Calculated properties

fluorite-type Al2Cu (space group Fm-3m), (110) surface, 10.2 Å film | DFT-PBE | surface energy σ: 1.22 J/m2
Ni2In-type MnNiGe, Ni-site Au (Au(Ni)), doped with 8.33% gold | DFT-PBE | electronic DOS in a window of about ±0.4 eV centered on the Fermi energy: 0.675 states/eV per atom | spin polarization near the Fermi level: -16.55 % | net spin magnetic moment per cell: 35.61 μB | maximum local spin moment: 2.925 μB
tetragonal HfO2, (100) surface plane, t_film = 3.6 Å | rSCAN | ionisation energy: 6.48 eV
Zr3Ti3V2C4N4 (space group P2/m, #10) | MACE-MPA-0 (machine-learned potential) | E_form: -1.18 eV per atom
NbNiSi (space group F-43m, #216), (110) surface plane, t_film = 4.0 Å | DFT-PBEsol | electronic DOS in a window of about ±0.2 eV centered on the Fermi energy: 1.249 states/eV per atom
fluorite CdF2 (space group Fm-3m), (111) surface, 19.0 Å film | PBE0@PBE | calculated minimum direct energy gap: 6.092 eV [lab value: bulk CdF2 (Fm-3m): smallest direct gap = 8.7 eV]
BaZn2P2 (space group I4/mmm, #139), (101) surface plane, t_film = 7.6 Å | DFT-PBEsol | E_vac − E_CBM: 3.95 eV
InGa2Sb3 (space group P3m1) | DFT-PBEsol | lowest optical-branch frequency at the BZ center (negative for an imaginary mode): 32.48 cm^-1
Hf4CN3 (space group R-3m, #166), neutral vacant Hf site (Va(Hf)) (next to 3 C and 3 N), vs. pure elements, 32 atoms/cell | SCAN (remark: doubtful: it includes the strain energy of another functional's geometry) | defect formation energy: 4.57 eV
3R-GaSe, 2D sheet, 4 monolayers | HSE06@PBE (remark: doubtful) | E_vac − E_CBM: 3.82 eV [lab value: GaSe (phase not stated): electron affinity = 3.35 eV]
Pt3Se4S2, 2D sheet | PET-MAD-S 1.6 (machine-learned potential) | E_form: -0.44 eV per atom
SnSiGe2 (space group P1), neutral Sn-on-Ge antisite (site 2 of 4), 32-atom cell, from the pure elements | revTPSS (remark: doubtful: it includes the strain energy of another functional's geometry) | defect formation energy: 0.21 eV